Calculations on CaSO4 (F-43m) with hybrid DFT (HSE06) yield a calculated lowest direct bandgap of 6.545 eV.

Calculations on SnSi$_{2}$CGe$_{2}$ (P3m1) with DFT-PBEsol yield a ΔE$_{f}$ of 0.27 eV/atom.

Calculations on InGaN2 (Cm) (+1.5% uniaxial strain along [010]) with HSE06@PBE yield a calculated bandgap of 1.34 eV. As measured, In0.5Ga0.5N (alloy, wurtzite, P63mc) has a band gap of 1.75 eV (film, 295 K, optical absorption).

With r2SCAN+D3(BJ), we obtain for ZrSn$_{2}$S$_{5}$Se (P3m1) an orientationally averaged effective hole mass (harmonic average) of 0.609 m₀.

Calculations on AlB2-type ScB$_{2}$ (uniaxial [11$\bar{2}$0] strain of -1%) with DFT-PBEsol yield a V/N of 9.8 Å³/atom. Measurements on unstrained ScB2 (P6/mmm) find a volume of 10.08 Å³/atom (diffraction).

With DFT-PBE, we obtain for HgZnSe2 (P3m1) (at 1 GPa) an a-axis length of 4.199 angstrom, a cell length c of 34.79 angstrom, a density ρ of 6.625 g cm⁻³, a mean nearest-neighbour distance of 2.549 angstrom, a shortest Hg nearest-neighbour distance of 2.648 angstrom and a longest Hg bond length in the first coordination shell of 2.665 angstrom.

With DFT-PBE, we obtain for antifluorite Ca$_{2}$Si a G$_{Hill}$ of 24.80 GPa, a Young's modulus (Voigt–Reuss–Hill average) of 60.84 GPa, a single-crystal elastic constant C11 of 83.22 GPa, a single-crystal elastic constant C12 of 14.03 GPa and a single-crystal elastic constant C44 of 19.80 GPa.

Calculations on Ba2ZrHfO6 (P4/mmm) with MACE-MPA-0+D3(BJ) (machine-learned potential) yield a ΔE$_{f}$ of -3.54 eV/atom.

With EAM (force field), we obtain for CoNi$_{2}$Cu$_{2}$ (R3m) (+0.5% (0001) biaxial strain) an elastic strain energy of 0.572 meV atom⁻¹ and an average in-plane stress (tensile positive) of 1.594 GPa.

With TPSS, we obtain for 3R-WS$_{2}$ (R3m) (+3.6% shear, axes [1$\bar{1}$00] and [0001]) a calculated lowest direct bandgap of 1.926 eV. In the lab, unstrained WS2 (3R, R3m) shows a smallest direct gap of 2.06 eV (77 K, A exciton transition energy, exciton binding not added).

Calculations on ilmenite-type MnNiO3 (R-3) with PBE+U (remark: doubtful) yield an electron band mass of 2.60 m₀.

With r2SCAN+rVV10, we obtain for ordered GaP$_{0.25}$As$_{0.75}$ (Amm2) ((001) biaxial strain, ε$_{∥}$ = +3%, ε$_{⊥}$ = 0) an electron band mass of 0.05 m₀. Measurements on GaP0.25As0.75 (alloy, F-43m) find an electron mass of 0.15 m_e (5.7e+18 carriers per cm³, 300 K, n-type, reflectivity and Faraday rotation).

Calculations on Cu2CdSn (P-6m2) with PET-OMat-S (machine-learned potential) yield a V/N of 19.0 Å³/atom.

Calculations on HfSiSe4 (P-4m2) with PW91 yield a calculated bandgap of 0.00 eV.

With rigid-ion Morse (force field), we obtain for Mg$_{6}$ZnO$_{7}$ (R$\bar{3}$m) (-1.5% (10$\bar{1}$0) biaxial strain) an elastic strain energy of 4.785 meV atom⁻¹ and an average in-plane stress (tensile positive) of -5.534 GPa.

With DFT-PBE, we obtain for Ca$_{2}$TiSnO$_{6}$ (P4/mmm) a V/N of 12.7 Å³/atom.

Calculations on PtLi$_{4}$ (Im$\bar{3}$m) with DFT-PBE yield a N(E) within ~0.2 eV of E$_{F}$ of 0.225 states/eV per atom.

With DFT-PBE, we obtain for PbLaScO$_{4}$ (I4mm) (+3% [001] uniaxial strain, lateral dimensions fixed) an orientationally averaged effective hole mass (harmonic average) of 0.783 m₀.

Calculations on TiTa (Cmmm) (+2% biaxial strain in the (001) plane) with DFT-PBEsol yield a longest Ti bond length in the first coordination shell of 2.863 angstrom and a relative change in the (001) interplanar spacing of -2.604 %.

Calculations on CdZn5S5Se (P3m1) (+0.8% biaxial strain in the (10-10) plane) with DFT-PBE yield a cell length c of 19.57 angstrom, a density ρ of 4.291 g cm⁻³, a mean nearest-neighbour distance of 2.389 angstrom, a shortest Se nearest-neighbour distance of 2.449 angstrom, a longest Se bond length in the first coordination shell of 2.490 angstrom and a relative change in the (10$\bar{1}$0) interplanar spacing of -0.652 %.

With DFT-PBE, we obtain for MnFe2 (P-3m1) (+1.5% biaxial strain in the (10-10) plane, other dimensions held) a N(E) within ~0.2 eV of E$_{F}$ of 1.224 states/eV per atom, an average Fermi velocity of 2.704 10⁵ m/s, a degree of spin polarisation around E$_{F}$ of 54.60 %, a largest atomic spin magnetic moment of 2.139 μB, an elastic strain energy of 7.776 meV atom⁻¹ and an average in-plane stress (tensile positive) of 7.254 GPa.

With PBE+U, we obtain for MnZnNi$_{4}$O$_{8}$ (F$\bar{4}$3m) an a-axis length of 8.365 angstrom.

With DFT (LDA), we obtain for PbC (R-3m) a V/N of 20.3 Å³/atom.

Calculations on MoAg6 (Fm-3m) with vdW-DF yield a net magnetization of 0.58 Bohr magnetons per atom.